Simulation summary

SrGeO2S (Cmcm, no. 63) was studied in r2SCAN, where its mean atoms-in-molecules (AIM) charge on Sr equals 1.63 e, its mean atoms-in-molecules (AIM) charge on Ge equals 2.22 e, its mean atoms-in-molecules (AIM) charge on O equals -1.33 e and its mean atoms-in-molecules (AIM) charge on S equals -1.19 e.

Within r²SCAN+rVV10, C20H36N6NiS2 (P-1, no. 2) is found to have a magnitude of e²qQ/h at the S site of 35.1 MHz and a highest S NQR frequency of 17.5 MHz.

Within r²SCAN+U, Fe5Sn(PO4)6 (R3, no. 146) is found to have a splitting between the top valence band and the next same-spin band of 1.06 eV and a separation of the valence-band edges of the two spin channels of 1.07 eV.

ZnV2O4 (P1) was studied in r²SCAN+U, where its elastic modulus c44 equals 59.1 GPa, its elastic modulus c55 equals 58.0 GPa, its elastic modulus c66 equals 71.1 GPa, its elastic modulus c14 equals 14.7 GPa, its elastic modulus c15 equals 1.1 GPa and its elastic modulus c16 equals -0.7 GPa.

Ta2V4Ge3C3 (C2/c) was studied in r2SCAN, where its atomic volume equals 13 Å³/atom.

Within r2SCAN, BaAuInSn2 (Imm2, no. 44) is found to have an unscreened free-electron (Drude) plasma energy of 4.17 eV, a lowest of the three principal unscreened plasma energies of 3.39 eV, an energy of the lowest-lying plasmon of 10.92 eV, an α_s (opaque sample) of 40 %, a light transmittance τ_v of a 10 nm layer of 20 % and a spectral width of the hyperbolic regime of 0.00 eV.

Pd13Te2 (P-1, no. 2) was studied in r2SCAN, where its average Bader volume of Pd equals 15.5 Å³ and its average Bader volume of Te equals 18.1 Å³.

Within HSE06, CsLiTlSb (R3m, no. 160) is found to have a calculated bandgap of 0.9 eV.

Zr2Ni3Si4 (Cmce, no. 64) was studied in r2SCAN, where its Zr 4d orbital occupancy per atom equals 3.3, its Zr 4d-band center vs. E_F (occupied states) equals -2.86 eV, its Ni 3d orbital occupancy per atom equals 8.9, its Ni 3d-band center vs. E_F (occupied states) equals -2.77 eV, its Si 3p orbital occupancy per atom equals 2.9 and its Si 3p-band center vs. E_F (occupied states) equals -4.34 eV.

Ni2CuAl3 (P4/mmm) was studied in r2SCAN, where its Im ε_inter at ħω = 0.5 eV equals 47, its Im ε_inter at ħω = 0.75 eV equals 23, its Im ε_inter at ħω = 1 eV equals 13, its Im ε_inter at ħω = 1.25 eV equals 10, its Im ε_inter at ħω = 1.5 eV equals 8.0 and its Im ε_inter at ħω = 2 eV equals 20.

Within r²SCAN+rVV10, K3Cr2P3S12 (P21/c, no. 14) is found to have an atomic volume of 26 Å³/atom. Experiment gives it a volume of 25.68 Å³/atom (diffraction).

Within r2SCAN, SrPt4P6 (C2/c, no. 15) is found to have an average Bader volume of Sr of 16.4 Å³, an average Bader volume of Pt of 20.2 Å³ and an average Bader volume of P of 15.7 Å³.

Cs2Au2TiTe4 (C222, no. 21) was studied in r²SCAN+rVV10 shifted to the HSE06 gap, where its real part of the refractive index for E ∥ a at 589 nm equals 3.73, its refractive index n_b at 589 nm equals 4.03 and its n_c(589 nm) equals 3.68.

Y3ZrO (Pm-3m, no. 221) was studied in r2SCAN, where its reflectivity for light of wavelength 450 nm equals 49 %, its reflectivity for light of wavelength 550 nm equals 49 %, its reflectivity for light of wavelength 633 nm equals 54 % and its reflectivity for light of wavelength 650 nm equals 53 %.

Within r2SCAN, Ba2PdAu (Fm-3m) is found to have a reflectivity for light of wavelength 450 nm of 53 %, a reflectivity for light of wavelength 550 nm of 48 %, a reflectivity for light of wavelength 633 nm of 47 % and a reflectivity for light of wavelength 650 nm of 46 %.

Within r2SCAN, LiPd2Al4 (R-3m, no. 166) is found to have an average Bader volume of Li of 3.1 Å³, an average Bader volume of Pd of 33.2 Å³ and an average Bader volume of Al of 9.4 Å³.

Within r²SCAN+rVV10, RbK2AlAs2 (Ibam, no. 72) is found to have an arsenic electric field gradient (V_zz) of -9.21 ×10²¹ V/m², an asymmetry parameter of the electric field gradient at As of 0.18, a magnitude of e²qQ/h at the As site of 69.3 MHz and a highest As NQR frequency of 34.8 MHz.

Within r2SCAN, Na4Au2BiAs (Amm2) is found to have a calculated direct band gap with SOC of 0.37 eV.

calcium iridate (R-3c, no. 167) was studied in r2SCAN, where its unscreened plasma frequency equals 2.29 eV, its root-mean-square Fermi velocity equals 2.72 ×10⁵ m/s, its ρ·λ equals 26.8 ×10⁻¹⁶ Ω m², its min. plasma freq. equals 2.06 eV, its maximum Drude plasma frequency equals 2.39 eV and its ρ_0λ along the best axis equals 24.8 ×10⁻¹⁶ Ω m².

Within r²SCAN+U, CeAmCl6 (P-6, no. 174) is found to have an atomic volume of 26 Å³/atom.

Within r2SCAN, Sr3Ag2Sn4 (C2/m, no. 12) (remark: metallic, and in good metals electrons carry most of the heat) is found to have a Pugh ratio (K/G) of 1.89, a longitudinal wave speed c_L of 3.53 km/s, a shear sound velocity of 1.97 km/s, an average sound velocity of 2.19 km/s, a T_Debye of 212 K and a minimum lattice thermal conductivity of 0.44 W/(m·K).

Sc4MgAgZn2 (R-3m, no. 166) was studied in r2SCAN, where its heat of formation equals -0.3 eV per atom.

Within r2SCAN, RbK4H5 (C2/m) is found to have an electron density-of-states effective mass of 1.3 m_e, an effective conduction band density of states (300 K) of 3.6e+19 cm^-3, a splitting between the lowest and second-lowest conduction bands of 0.86 eV, an effective mass (holes) of 1.8 m_e, a hole DOS mass m_dh of 5.5 m_e and a hole effective density of states (Nv) at 300 K of 3.3e+20 cm^-3.

Rh4Sn3P (Pm) was studied in r2SCAN, where its interband ε_2 averaged over 800–2500 nm equals 20.

Within HSE06, CsEu(SeO4)2 (R-3, no. 148) is found to have a calculated bandgap of 3.4 eV.

Within r²SCAN+rVV10, C4H5F2NO2 (P21/c, no. 14) is found to have an electron effective mass of 3.40 m_e.

Within r2SCAN, Ti2NiIr2AuAl2 (P-4m2, no. 115) is found to have an average Bader volume of Ti of 9.2 Å³, an average Bader volume of Ni of 14.2 Å³, an average Bader volume of Ir of 24.5 Å³, an average Bader volume of Au of 20.6 Å³ and an average Bader volume of Al of 6.3 Å³.

Within r2SCAN, Ni2SnSb (P-6m2, no. 187) is found to have a wavelength of the dip in reflectivity of 460 nm and a reflectivity at the bottom of the spectral dip of 43 %.

Within r2SCAN, Fr2Pb(NO3)2Cl2 (I41/amd, no. 141) is found to have a magnitude of e²qQ/h at the N site of 0.135 MHz, a highest N NQR frequency of 0.108 MHz, a chlorine electric field gradient (V_zz) of 8.43 ×10²¹ V/m², an asymmetry parameter of the electric field gradient at Cl of 0.30, a magnitude of e²qQ/h at the Cl site of 16.7 MHz and a highest Cl NQR frequency of 8.45 MHz.

CsI2 (I4/mmm, no. 139) was studied in r²SCAN+rVV10, where its ab-plane hole mass equals 5.8 m_e and its c-axis hole mass m_h,c equals 0.29 m_e.

K4PbF6 (R-3c, no. 167) was studied in r²SCAN + SOC, where its hole-band spin splitting equals 0.00 meV, its linear-in-k valence-band spin-splitting parameter equals 0.00 eV Å, its conduction-band spin splitting equals 0.00 meV and its SOC-induced spin-splitting parameter α (conduction band) equals 0.00 eV Å.

Sn4SbSe7 (Cm, no. 8) was studied in r²SCAN+rVV10 (remark: metallic, and in good metals electrons carry most of the heat), where its Pugh ratio (K/G) equals 2.04, its longitudinal wave speed c_L equals 3.09 km/s, its shear sound velocity equals 1.68 km/s, its average sound velocity equals 1.88 km/s, its T_Debye equals 186 K and its minimum lattice thermal conductivity equals 0.40 W/(m·K).